{"formula": "CNRu2Ti2", "sg": "Imm2, orthorhombic", "xc": "PET-OMAD-S (machine-learned potential)", "wavenumber of the lowest-lying optical phonon at the Brillouin zone centre (negative if imaginary) [cm-1]": 107.3}
{"formula": "CoGeLa2", "sg": "R3m, rhombohedral", "xc": "AM05", "remark": "doubtful: it includes the strain energy of another functional's geometry", "heat of formation [eV per atom]": -0.45}
{"formula": "AsB6P2Sb3", "sg": "P3m1, trigonal", "xc": "DFT (r2SCAN)", "density [g/cm3]": 5.171, "mean nearest-neighbour distance [Å]": 2.082, "unit-cell edge length a [Å]": 3.483, "c-axis lattice parameter [Å]": 17.33, "mean distance between the boron site and the 4 closest atoms [Å]": 2.146}
{"formula": "F6HgPb", "sg": "R-3, rhombohedral", "xc": "DFT (r2SCAN)", "remark": "without LO-TO splitting", "highest-frequency Γ mode without LO–TO splitting [cm-1]": 520}
{"formula": "NbP2 (niobium diphosphide)", "sg": "C2/m, monoclinic", "case": "+1.2% uniaxial strain along [010]", "xc": "MS0", "average volume per atom [A^3/atom]": 16.1}
{"formula": "AgBiF4", "sg": "I41/amd, tetragonal", "xc": "MGGAC", "CBM effective mass [m_0]": 1.17}
{"formula": "Au2N2C2SO", "sg": "Pm", "case": "+3% biaxial strain in the (001) plane", "xc": "PET-OMat-S+D3(BJ) (machine-learned potential)", "average volume per atom [A^3/atom]": 18.4}
{"formula": "CsNbBr6 (caesium hexabromoniobate(V))", "sg": "R-3m, rhombohedral", "xc": "SCAN+rVV10", "CBM effective mass [m_0]": 0.77}
{"formula": "Li2Se2Sr", "sg": "P-3m1, trigonal", "xc": "DFT-PBEsol", "CBM effective mass [m_0]": 0.62}
{"formula": "BaHfLa2O6", "sg": "R3, rhombohedral", "xc": "DFT (r2SCAN)", "ΘD (elastic) [K]": 311.0}
{"formula": "Rb3LaI6", "sg": "C2/m", "xc": "DFT-PBEsol", "average volume per atom [A^3/atom]": 50.9}
{"formula": "AuBa2", "sg": "P-3m1, trigonal", "xc": "optB86b-vdW", "average volume per atom [A^3/atom]": 47.4}
{"formula": "MgCuZn", "sg": "Imma", "xc": "hybrid DFT (HSE06)", "theoretical band gap Eg [eV]": 0.00}
{"formula": "BaSi2", "sg": "P4332", "xc": "PET-OMAD-S (machine-learned potential)", "polycrystalline shear modulus in the Voigt-Reuss-Hill approximation [GPa]": 33.25, "E_VRH [GPa]": 81.97, "second-order elastic constant C11 [GPa]": 86.70, "second-order elastic constant C12 [GPa]": 33.36, "second-order elastic constant C44 [GPa]": 38.52, "ν_VRH": 0.233}
{"formula": "HgSe2Ti", "sg": "R3m, rhombohedral", "xc": "DFT-PBEsol", "second-order elastic constant C44 [GPa]": -0.94}
{"formula": "NiTiV", "sg": "I4mm, tetragonal", "case": "on the lattice of TiNbNi", "xc": "DFT (r2SCAN)", "basal-plane ρλ [10⁻¹⁶ Ω m²]": 13.51, "(ρλ)_c [10⁻¹⁶ Ω m²]": 18.68}
{"formula": "TaS2", "sg": "R-3m", "xc": "r2SCAN+D3(BJ)", "average volume per atom [A^3/atom]": 19.7, "measured": "TaS2 (Fmm2): volume 35.06 Å³/atom (diffraction)"}
{"formula": "Cu2Hg2In2TeS5", "sg": "P1", "xc": "DFT-PBEsol", "average volume per atom [A^3/atom]": 23.6}
{"formula": "Ag2AuNi5", "sg": "Fmm2, orthorhombic", "xc": "DFT-PBEsol", "DOS within ~0.4 eV of EF [states/eV per atom]": 1.524, "near-EF spin polarization [%]": -45.00, "polycrystalline shear modulus in the Voigt-Reuss-Hill approximation [GPa]": 51.36, "E_VRH [GPa]": 140.8, "highest zone-center phonon frequency of the computed cell [cm-1]": 272.4, "maximum local spin moment [Bohr magnetons]": 0.446}
{"formula": "Cl6HgNa2Pb", "sg": "R3, rhombohedral", "case": "+0.75% uniaxial strain along [1-100]", "xc": "hybrid DFT (HSE06)", "theoretical band gap Eg [eV]": 3.36}
{"formula": "AgAlSiSe4", "sg": "I-4", "case": "+2% uniaxial strain along [001], other dimensions held", "xc": "DFT-PBEsol", "wavenumber of the lowest-lying optical phonon at the Brillouin zone centre (negative if imaginary) [cm-1]": 51.90, "orientationally averaged electronic relative permittivity εr,∞": 7.482, "n∞ (orientational average)": 2.735, "birefringence n∥ − n⊥ relative to the optic axis": -0.022}
{"formula": "As2CuGa3Te2", "sg": "P-4m2, tetragonal", "case": "-0.5% biaxial strain in the (110) plane", "xc": "DFT (r2SCAN)", "strain along the (110) plane normal [%]": 0.501}
{"formula": "AgTi", "sg": "Pmma, orthorhombic", "case": "-2.4% biaxial strain in the (010) plane", "xc": "DFT-PBEsol", "DOS within ~0.2 eV of EF [states/eV per atom]": 0.995, "average Fermi velocity [10⁵ m/s]": 2.862, "near-EF spin polarization [%]": 9.63, "maximum local spin moment [Bohr magnetons]": 0.808, "mean in-plane stress (negative in compression) [GPa]": -1.814}
{"formula": "Lu4S4SeTe", "sg": "C2/m, monoclinic", "xc": "DFT-PBEsol", "average volume per atom [A^3/atom]": 26.0}
{"formula": "PdSrZn", "sg": "P-6m2, hexagonal", "xc": "hybrid DFT (HSE06)", "average volume per atom [A^3/atom]": 24.6}
{"formula": "chalcopyrite MgP2Sn", "xc": "PET-OMAD-S (machine-learned potential)", "second-order elastic constant C44 [GPa]": 36.63, "highest zone-center phonon frequency of the computed cell [cm-1]": 357.1, "ν_VRH": 0.307, "longitudinal sound velocity vl (polycrystalline) [km s⁻¹]": 5.192, "shear sound speed (polycrystalline) [km s⁻¹]": 2.739, "ΘD (elastic) [K]": 312.5}
{"formula": "titanium(IV) oxide(B)", "sg": "C2/m, monoclinic", "case": "+2.25% shear strain between [001] and [010]", "xc": "GFN1-xTB (tight binding)", "theoretical band gap Eg [eV]": 2.08, "measured": "TiO2 (TiO2 (B), C2/m): band gap 3.0 eV (n-type)"}
{"formula": "wolframite-type gallium orthotantalate", "case": "-1.2% biaxial strain in the (001) plane", "xc": "B3LYP", "remark": "without LO-TO splitting", "highest-frequency Γ mode without LO–TO splitting [cm-1]": 848}
{"formula": "β-trisilicon tetranitride", "sg": "P63/m, hexagonal", "case": "at 9 GPa", "xc": "DFT (r2SCAN)", "theoretical min. direct gap [eV]": 5.332, "measured": "Si3N4 (γ, spinel, Fd-3m) at ambient pressure: band gap 5.05 eV (direct)"}
{"formula": "As2Ga4InSb3", "sg": "R3m, rhombohedral", "xc": "MS-PBEl", "DOS within ~0.2 eV of EF [states/eV per atom]": 0.029}
{"formula": "Ca2SrTe3", "sg": "Immm, orthorhombic", "xc": "hybrid DFT (HSE06)", "theoretical band gap Eg [eV]": 2.38}
{"formula": "Si2N2O", "sg": "Cmc21", "case": "-4.5% biaxial strain in the (010) plane, other dimensions held", "xc": "hybrid DFT (HSE06)", "theoretical min. direct gap [eV]": 7.601}